Computed values

Formula  Symmetry  System  Method  Remark  Result  measured
CaCdO₈S₂  Amm2, no. 38  -  DFT (PBEsol)  doubtful  reciprocal of the direction-averaged inverse hole effective mass 3.402 m_0  -
BeHg₂Te₃  Imm2, no. 44  -  PET-OMat-S (machine-learned potential)  -  isotropic shear modulus μ (Hill approximation) 17.77 GPa; E_Hill 46.26 GPa  -
zinc germanium nitride  R-3m, no. 166  -  PET-OMAD-S+D3(BJ) (machine-learned potential)  -  elastic constant C44 65.05 GPa; Hill-averaged Poisson ratio 0.273; speed of sound (longitudinal, polycrystalline) 7.089 km s⁻¹; transverse wave speed c_T in a polycrystalline solid 3.965 km s⁻¹; θ_D from the mean sound velocity 625.8 K  -
Ge5Si3  R3m  +2.25% uniaxial strain along [0001]  GFN1-xTB (tight binding)  doubtful: the gap is so narrow that the bands may be inverted  reciprocal of the direction-averaged inverse hole effective mass 0.137 m_0  -
Hf3Zr2N5  R-3m  +2% uniaxial strain along [1-100], other dimensions held  DFT (PBEsol)  -  density of states within about 0.2 eV of the Fermi energy 0.327 states/eV per atom; elastic strain energy 6.517 meV atom⁻¹; uniaxial stress σ (positive in tension) 9.129 GPa  -
zinc blende GeSi  -  (001)-plane biaxial strain: -1%  DFT-LDA  -  lowest zone-center optical phonon frequency (negative if imaginary) 416.1 cm⁻¹  -
w-boron nitride  -  -2.4% uniaxial deformation along [11-20], cell otherwise fixed  GW (G0W0@PBE)  -  computed band gap 6.5 eV  unstrained BN (hexagonal, P63/mmc): band gap = 5.96 eV (indirect)
vanadium disulfide  P4₂/mnm, no. 136  -  DFT (PBEsol)  -  density of states within about 0.2 eV of the Fermi energy 0.761 states/eV per atom  -
In₂N₇Sc₅  R-3m, no. 166  -  PET-OMat-S (machine-learned potential)  -  bulk modulus 186 GPa  -
Co₄Hf₄Si₇  I4/mmm, no. 139  (001)-plane biaxial strain: -1%  DFT (PBE)  -  average volume per atom 14 Å3/atom  -
4H-carbon  -  -  GFN1-xTB (tight binding)  -  bulk modulus 530 GPa  C (diamond): bulk modulus = 443 GPa (isothermal)
Pb2HfSnO6  P4/mmm  -  SevenNet-l3i5 (machine-learned potential)  -  average volume per atom 14 Å3/atom  -
C₃GeSn₄  P-43m, no. 215  -  DFT-LDA  -  bulk modulus 108 GPa  -
HfSi₄TiZr₂  Pm, no. 6  (100)-plane biaxial strain: +2.4%  DFT (PBEsol)  -  cell length a 5.131 Å; unit cell dimension b 3.825 Å; c 6.974 Å; mass per unit volume 6.323 g/cm^3; mean distance to the closest neighbouring atom 2.578 Å; minimum first-shell coordination distance d_min of Zr 2.686 Å  -
CdMnTi2O6  R3  +1.2% shear strain between [11-20] and [0001]  PBE+U  -  largest single-site spin moment (m_max) 4.618 μ_B  -
LiH  Fm-3m  -  DFT (PBE)  without LO-TO splitting  top zone-centre optical mode 588 cm⁻¹  highest zone-centre phonon = 592 cm⁻¹ (zone-centre TO phonon)
NbSSe  P-3m1, no. 164  -  GFN1-xTB (tight binding)  -  average volume per atom 17 Å3/atom  -
CoNi₃Si₄Ta₄  Pm, no. 6  -  DFT (PBE)  doubtful: the average over energy may be far from the value at the Fermi level itself, and can even change the other way  density of states within about 0.4 eV of the Fermi energy 0.585 states/eV per atom  -
LaNaO₆Zr₂  I-42m, no. 121  -  r2SCAN meta-GGA  -  reciprocal of the direction-averaged inverse hole effective mass 1.252 m_0  -
ReSSe  R3m, no. 160  -  DFT (PBEsol)  -  density of states within about 0.2 eV of the Fermi energy 0.744 states/eV per atom; Fermi-surface average of v_F 3.285 10⁵ m/s  -
α-gallium(III) oxide  R-3c, no. 167  at 3 GPa  SevenNet-l3i5+D3(BJ) (machine-learned potential)  -  average volume per atom 10 Å3/atom  Ga2O3 (C2/m) at ambient pressure: volume = 10.44 Å³/atom (273 K, diffraction)
CaIrSi₃  I4mm, no. 107  -  DFT (PBE)  -  density of states within about 0.2 eV of the Fermi energy 0.383 states/eV per atom  -
CrO₂Pd  C2/m, no. 12  -  AM05  -  total magnetic moment per atom 0.0 μ_B/atom  -
O₆SiTiZn₂  P4/mmm, no. 123  -  DFT (PBE)  -  average volume per atom 10 Å3/atom  -
BaFe2ZrO6  P4/mmm  -  rigid-ion Morse (force field)  without LO-TO splitting  top zone-centre optical mode 881 cm⁻¹  -
orthorhombic tridymite (silicon dioxide)  C222₁, no. 20  -  HSE06@PBE  -  computed band gap 7.4 eV  SiO2 (quartz, P3121): band gap = 9.0 eV (approximate)
Zr2TiMoS8  P2/m  -1% uniaxial strain along [100]  rev-vdW-DF2  -  density of states within about 0.4 eV of the Fermi energy 0.398 states/eV per atom; elastic strain energy 0.918 meV atom⁻¹; uniaxial stress σ (positive in tension) -1.381 GPa  -
HfZrMo2N4  Pmm2  -  SevenNet-0 (machine-learned potential)  -  bulk modulus 301 GPa  -
CuInF4  Cmmm  +1.8% shear strain between [010] and [100]  SevenNet-0 (machine-learned potential)  -  elastic strain energy -0.026 meV atom⁻¹; shearing stress (τ) 0.036 GPa  -
Nb₃O₆Sr  R3m, no. 160  -  r2SCAN meta-GGA  doubtful: it includes the strain energy of another functional's geometry  enthalpy of formation -2.4 eV/atom  -
In2PAs  P-4m2  -  r2SCAN meta-GGA  -  average volume per atom 27 Å3/atom  -
Au₂Bi₂SbSn  Pmm2, no. 25  -  PW91  -  density of states within about 0.4 eV of the Fermi energy 0.352 states/eV per atom  -